First-principles data

- CaFe2O4-type SrIn2O4, -0.8% biaxial strain parallel to (001): r2SCAN meta-GGA cell volume per atom 13.2 A^3/atom [experimental value: unstrained SrIn2O4 (Pnma): volume = 13.10 Å³/atom (diffraction)]